Simulation summary

crystal; symmetry; case; method; result; experimental value
C2N2; Pbca; under biaxial strain of +2% in the (001) plane; GW (G₀W₀@r2SCAN); calculated minimum direct band gap 9.194 eV; -
stishovite (SiO2); P4_2/mnm; -; HSE06@PBE; calculated minimum direct band gap 7.694 eV; optical gap 8.75 eV (single crystal, 290 K, optical absorption threshold)
Cd3PbS2Te2; R3m; -; AM05; calculated minimum direct band gap 0.344 eV; -
Ca2HfSe4; P21/m; -; r2SCAN; calculated minimum direct band gap 2.231 eV; -
C14H18Ag2Cl4N2; C2/m; -3% biaxial strain in the (001) plane; HISS; calculated minimum direct band gap 1.790 eV; -
Mg2SrUO6; R-3; -; DD-r2SCANH; calculated minimum direct band gap 5.316 eV; -
BaNiCl6; R-3m; at 1 GPa; HSE06; "calculated minimum direct band gap 0.963 eV; median of the optical transition energies 2.872 eV"; -
Na2Zn2AsP; P-4m2; -; rMGGAC; calculated minimum direct band gap 1.510 eV; -
Cs2BaCd2Se4; C2/m; -; B3LYP; calculated minimum direct band gap 2.761 eV; -
C3BrN; P21/m; at 8 GPa; r2SCAN; calculated minimum direct band gap 3.091 eV; -
La3CuO6; P2/m; -; HSE06; calculated minimum direct band gap 2.440 eV; -
ScNbO4; Cmmm; uniaxially strained by +1.6% along [100]; DSH; calculated minimum direct band gap 4.356 eV; ScNbO4 (P2/c): optical gap 4.8 eV (from a fit with excitons, not a Tauc plot, at room temperature, by diffuse reflectance, on a powder)